DFT results

r2SCAN predicts that LaNi4Si in Cmmm has an electrical resistivity along the a axis at 300 K of 36 μΩ·cm, a resistivity ρb at T = 300 K of 21 μΩ·cm and a ρ (I ∥ c) at 300 K of 27 μΩ·cm.
r2SCAN predicts that Ca2NiGa in R3m has an electrical resistivity along the a axis at 300 K of 24 μΩ·cm and a ρ (I ∥ c) at 300 K of 27 μΩ·cm.
r2SCAN gives HfZr2N3 in P-3m1 an electrical resistivity along the a axis at 300 K of 16 μΩ·cm and a ρ (I ∥ c) at 300 K of 18 μΩ·cm.
PBEsol predicts that Co8Al in I4/mmm has an electrical resistivity along the a axis at 300 K of 4.3 μΩ·cm and a ρ (I ∥ c) at 300 K of 4.2 μΩ·cm.
PBEsol with spin–orbit coupling predicts that Y2HfN3 in P-3m1 has an electrical resistivity along the a axis at 300 K of 13 μΩ·cm and a ρ (I ∥ c) at 300 K of 16 μΩ·cm.
PBEsol with spin–orbit coupling predicts that HfTi2O in Cmmm has an electrical resistivity along the a axis at 300 K of 16 μΩ·cm, a resistivity ρb at T = 300 K of 26 μΩ·cm and a ρ (I ∥ c) at 300 K of 34 μΩ·cm.
PBEsol predicts that NiCu in R-3m has an electrical resistivity along the a axis at 300 K of 8.7 μΩ·cm and a ρ (I ∥ c) at 300 K of 19 μΩ·cm.
r2SCAN predicts that MgGa in I41/a has an electrical resistivity along the a axis at 300 K of 20 μΩ·cm and a ρ (I ∥ c) at 300 K of 34 μΩ·cm.
r2SCAN predicts that SmPtP in P-6m2 has an electrical resistivity along the a axis at 300 K of 39 μΩ·cm and a ρ (I ∥ c) at 300 K of 31 μΩ·cm.
PBEsol with spin–orbit coupling gives Sc4Sb3Se in Cmmm an electrical resistivity along the a axis at 300 K of 23 μΩ·cm, a resistivity ρb at T = 300 K of 21 μΩ·cm and a ρ (I ∥ c) at 300 K of 22 μΩ·cm.
r2SCAN predicts that MgNb2B6 in P6/mmm has an electrical resistivity along the a axis at 300 K of 10 μΩ·cm and a ρ (I ∥ c) at 300 K of 25 μΩ·cm.
r2SCAN predicts that ErPdAl in P-62m has an electrical resistivity along the a axis at 300 K of 43 μΩ·cm and a ρ (I ∥ c) at 300 K of 19 μΩ·cm.
PBEsol with spin–orbit coupling gives MoPt in Pmma an electrical resistivity along the a axis at 300 K of 20 μΩ·cm, a resistivity ρb at T = 300 K of 18 μΩ·cm and a ρ (I ∥ c) at 300 K of 44 μΩ·cm.
r2SCAN predicts that Zr3PtCu2Al3 in P-62m has an electrical resistivity along the a axis at 300 K of 75 μΩ·cm and a ρ (I ∥ c) at 300 K of 28 μΩ·cm.
r2SCAN predicts that BaPd2In3 in Cmcm has an electrical resistivity along the a axis at 300 K of 39 μΩ·cm, a resistivity ρb at T = 300 K of 40 μΩ·cm and a ρ (I ∥ c) at 300 K of 48 μΩ·cm.
r2SCAN gives Zr2InN in P63/mmc an electrical resistivity along the a axis at 300 K of 30 μΩ·cm and a ρ (I ∥ c) at 300 K of 34 μΩ·cm.
r2SCAN gives β-MoNi4 an electrical resistivity along the a axis at 300 K of 38 μΩ·cm and a ρ (I ∥ c) at 300 K of 26 μΩ·cm. When MoNi4 (I4/m) is measured, the resistivity is 48 μΩ cm (298 K).
r2SCAN gives Y3Ni4B4C3 in I4/mmm an electrical resistivity along the a axis at 300 K of 29 μΩ·cm and a ρ (I ∥ c) at 300 K of 54 μΩ·cm.
r2SCAN gives TiRh4Zn2Al in P4/mmm an electrical resistivity along the a axis at 300 K of 7.1 μΩ·cm and a ρ (I ∥ c) at 300 K of 5.7 μΩ·cm.
r2SCAN gives Y2RuPd in P4/mmm an electrical resistivity along the a axis at 300 K of 20 μΩ·cm and a ρ (I ∥ c) at 300 K of 5.8 μΩ·cm.
r2SCAN predicts that SrAuAl6 in P4/mmm has an electrical resistivity along the a axis at 300 K of 13 μΩ·cm and a ρ (I ∥ c) at 300 K of 20 μΩ·cm.
PBEsol with spin–orbit coupling predicts that TaGa2Al in I-4m2 has an electrical resistivity along the a axis at 300 K of 26 μΩ·cm and a ρ (I ∥ c) at 300 K of 51 μΩ·cm.
r2SCAN gives niobium subcarbide in P-3m1 an electrical resistivity along the a axis at 300 K of 25 μΩ·cm and a ρ (I ∥ c) at 300 K of 21 μΩ·cm. Measurements on Nb2C (hcp, P63/mmc) find a resistivity of 65 μΩ cm (298 K).